Simulation summary

With DFT-r2SCAN, we obtain for rhombohedral InAl3Sb2As2 (R3m, No. 160) (-0.75% biaxial strain in the (0001) plane) a volume of 27.1 Å³/atom.
Calculations on In6PBi2Sb3 (Cm) with PET-MAD-S 1.6 (machine-learned potential) yield a volume of 34.3 Å³/atom.
Calculations on rhombohedral Hg3Cd2Te5 (R-3m, No. 166) with PET-OMAD-S (machine-learned potential) yield a volume of 27.0 Å³/atom.
Calculations on monoclinic Ta4VFe (C2/m, No. 12) with DFT-PBEsol yield a volume of 15.5 Å³/atom.
With OFR2, we obtain for cubic MnCo2Zn (Fm-3m, No. 225) a volume of 11.0 Å³/atom.
Experiment gives Ag3P11 (Cm) a volume of 20.31 Å³/atom (diffraction). Calculations on monoclinic Ag3P11 (Cm, No. 8) with DFT-r2SCAN yield a volume of 20.4 Å³/atom.
With DFT-PBEsol, we obtain for Co2Cu2Al3 (I4mm) a volume of 11.8 Å³/atom.
Calculations on hexagonal YIr2In (P6_3/mmc, No. 194) with DFT-r2SCAN yield a volume of 19.8 Å³/atom.
Calculations on TiWNiAl5 (P2) (+3% uniaxial strain along [010]) with EAM (force field) (remark: doubtful: it relaxed to a cell whose proportions differ from the given one's by over 8%) yield a volume of 16.2 Å³/atom.
With SevenNet-0 (machine-learned potential), we obtain for Fe7Ir (I4/mmm) a volume of 12.3 Å³/atom.
With DFT-PBEsol, we obtain for Ti3Ru5 (Cmmm) a volume of 14.0 Å³/atom.
Calculations on tetragonal GaAl4N2As3 (I-4m2, No. 119) with DFT-HSE06 yield a volume of 16.8 Å³/atom.
With MACE-MPA-0 (machine-learned potential), we obtain for In3Ga4Sb4As3 (R3m) (+3.6% biaxial strain in the (0001) plane) a volume of 31.4 Å³/atom.
Calculations on rhombohedral LiLaSe2 (R-3m, No. 166) with MACE-MPA-0+D3(BJ) (machine-learned potential) yield a volume of 24.8 Å³/atom.
Experimentally, C18H10Cl2N2O4 (P21/c) has a volume of 10.73 Å³/atom (300 K, diffraction). With rVV10, we obtain for monoclinic C18H10Cl2N2O4 (P2_1/c, No. 14) a volume of 10.1 Å³/atom.
Calculations on PdAuP2 (P-3m1) (at 2 GPa) with DFT (LDA) yield a volume of 16.2 Å³/atom.